| Compound | Symmetry | Case | Method | Remark | Highest zone-center phonon [cm⁻¹] | experiment |
|---|---|---|---|---|---|---|
| W2MnSi | Fm-3m | - | MACE-MPA-0 (machine-learned potential) | not the ground state; without LO-TO splitting | 277 | - |
| CuCo | Cmmm | - | SevenNet-l3i5 (machine-learned potential) | without LO-TO splitting | 274 | - |
| ordered Ge0.5Sn0.5O2 | Cmmm | - | DFT-PBEsol | without LO-TO splitting | 773 | - |
| BN | Fmm2 | under 2 GPa | DFT (LDA) | without LO-TO splitting | 1404 | BN (hexagonal, P63/mmc) at ambient pressure: highest zone-centre phonon 1370 cm⁻¹ (Lorentz oscillator parameters from literature infrared data) |
| Pd3NiGe4 | Pm | - | MACE-MPA-0 (machine-learned potential) | without LO-TO splitting | 224 | - |
| GeSiN2O | Cm | - | DFT-r2SCAN | without LO-TO splitting | 1008 | - |
| CuAlO2 | P4mm | - | MACE-MPA-0 (machine-learned potential) | without LO-TO splitting | 719 | CuAlO2 (delafossite, R-3m): highest zone-centre phonon 767 cm⁻¹ (powder, Raman spectroscopy) |
| TiHfSrBaO6 | F-43m | - | DFT-PBE | without LO-TO splitting | 787 | - |
| PtNiAgCu5 | Pmm2 | - | EAM (force field) | without LO-TO splitting | 261 | - |
| WSTe | - | freestanding sheet | DFT-PBE | without LO-TO splitting | 383 | - |
| TlI | - | freestanding sheet, biaxially strained in plane by +0.5% | DFT-PBEsol | without LO-TO splitting | 90 | - |
| CsCl-type AlRh | - | - | DFT (LDA) | without LO-TO splitting | 294 | - |
| NbAlO4 | P-4m2 | - | DFT-PBEsol | without LO-TO splitting | 731 | - |
| Ti2V3Ge3 | P6_3/mcm | - | PET-OMat-S (machine-learned potential) | without LO-TO splitting | 411 | - |
| Ti2ZrN3 | P-3m1 | under 7.5 GPa | DFT (LDA) | without LO-TO splitting | 633 | - |
| FeSe | - | freestanding sheet, biaxially strained in plane by +1.6% | DFT-PBEsol | doubtful; without LO-TO splitting | 337 | - |
| AuCu2Sn | Amm2 | - | PET-OMat-S (machine-learned potential) | without LO-TO splitting | 191 | - |
| Ni2PtCo | Cmmm | - | EAM (force field) | without LO-TO splitting | 289 | - |
| Ba2O3 | I4_1md | - | DFT-PBE | without LO-TO splitting | 861 | - |
| HgAg3 | Pm-3m | on the lattice of HgTi3 | DFT (LDA) | without LO-TO splitting | 178 | - |
| ordered Sn0.5Si0.5O2 | Cmmm | -3% equibiaxial strain in (001), other strain components zero | DFT-r2SCAN | without LO-TO splitting | 947 | - |
| B2NP | R3m | -1% biaxial strain in the (0001) plane | GFN1-xTB (tight binding) | without LO-TO splitting | 963 | - |
| SiSn | P-3m1 | - | DFT-PBE | without LO-TO splitting | 368 | - |
| InAuSSe | R3m | - | SevenNet-l3i5 (machine-learned potential) | without LO-TO splitting | 203 | - |
| Fe2Ni | Fm-3m | - | RPBE | without LO-TO splitting | 300 | - |
| Sn2InKO6 | P4/mmm | - | MACE-MPA-0 (machine-learned potential) | without LO-TO splitting | 715 | - |
| BaNa4S2Br2 | P4/mmm | fixed Na4BaS2I2 cell | DFT-PBEsol | without LO-TO splitting | 270 | - |
| InZnGaO4 | R3m | fixed GaCdInO4 cell | DFT-PBEsol | without LO-TO splitting | 534 | - |
| PbAl2ZrO6 | P4/mmm | - | DFT-PBEsol | without LO-TO splitting | 825 | - |
| Ni2CuSn | P-6m2 | - | PET-OMat-S (machine-learned potential) | without LO-TO splitting | 278 | - |
| β-GaSe | P63/mmc | - | PBEsol+D3(BJ) | without LO-TO splitting | 313 | highest zone-centre phonon 306.4 cm⁻¹ (hexagonal layered (beta), single crystal, Raman scattering) |
| zinc-blende CuCl | F-43m | -0.75% biaxial strain in the (110) plane | CHGNet 0.3.0+D3(BJ) (machine-learned potential) | without LO-TO splitting | 201 | unstrained CuCl (F-43m): highest zone-centre phonon 173 cm⁻¹ (single crystal, 80 K, Raman) |